Computed values

PET-OMat-S (machine-learned potential) predicts that VMo₄ (R3̄m, No. 166) has a volume of 15.3 A^3/atom.

DFT (PBEsol) predicts that TiV₂C₂ (R3̄m, No. 166) has a volume of 10.4 A^3/atom.

rev-vdW-DF2 gives Sb2Se2Te (R3m) (+0.5% uniaxial strain along [0001]) a volume of 29.0 A^3/atom. In experiments on unstrained Sb2Se2Te (R3m), the volume is 28.79 Å³/atom (diffraction).

rVV10 predicts that ZrSe₂I₂ (C2/m, No. 12) has a volume of 32.9 A^3/atom.

LAK gives full-Heusler HfPd₂In a volume of 18.5 A^3/atom.

AM05 predicts that TaIr2In (Fm-3m) has a volume of 16.2 A^3/atom.

DFT (PBEsol) predicts that NaGeAs (R3m, No. 160) has a volume of 23.4 A^3/atom.

HSE06+D3(BJ) gives SbOBr (P4/nmm, No. 129) a volume of 18.9 A^3/atom.